Computed values

Q: What does PET-OMat-S (machine-learned potential) give for Pd₃Co₂ in No. 65?
A: The volume is 14 Å³ per atom.

Q: What does r2SCAN give for Pd₃Au₂Ga₂ in No. 12 (uniaxial strain ε = -2% along [001]) (remark: doubtful: the cells may differ in a second way, such as a distortion that only some of them made, so their differences needn't come from the stated change)?
A: The volume is 16 Å³ per atom.

Q: What does HSE06 give for Zr₆CN₄O in No. 5 ((001) plane strained biaxially by +1.5%)?
A: The volume is 12 Å³ per atom.

Task: estimate the PBEsol result for CuCoSnSe₄ in No. 74 ((001) plane strained biaxially by +1%).
Answer: volume 21 Å³ per atom

Q: What does LDA give for TiSn₂NbTe₈ in No. 156?
A: The volume is 27 Å³ per atom.

Task: estimate the PET-OMat-S (machine-learned potential) result for MgGa₂Te₄ in No. 5.
Answer: volume 33 Å³ per atom

Task: estimate the PBEsol result for BaSrAu3 in Amm2 (at 6 GPa).
Answer: volume 25 Å³ per atom

Task: estimate the PET-OMAD-S (machine-learned potential) result for Pt₅Ag in No. 123.
Answer: volume 15 Å³ per atom

Task: estimate the r²SCAN+D3(BJ) result for Ti3Sn in Cmcm (-3% biaxial strain in the (001) plane).
Answer: volume 17 Å³ per atom

Q: What does PBEsol give for Ga in Pa-3?
A: The volume is 18 Å³ per atom.
As measured, Ga (Cmcm) has a volume of 18.63 Å³/atom (220 K, diffraction).

Task: estimate the r2SCAN result for NiPdSn₂O₈ in No. 44.
Answer: volume 11 Å³ per atom

Task: estimate the PBEsol result for MoCo₂Pt in No. 139 (under 2.5 GPa pressure).
Answer: volume 12 Å³ per atom

Task: estimate the MS-PBEl result for Ti₂ZrRuN₄ in No. 187.
Answer: volume 11 Å³ per atom

Q: What does revTPSS give for Ba₂TiTaO₆ in No. 225?
A: The volume is 13 Å³ per atom.

Q: What does LDA give for LiHS in Pmc21?
A: The volume is 14 Å³ per atom.
In experiments on it, the volume is 15.81 Å³/atom (diffraction).

Q: What does r2SCAN give for CaAl₂Sb₂ in No. 166?
A: The volume is 29 Å³ per atom.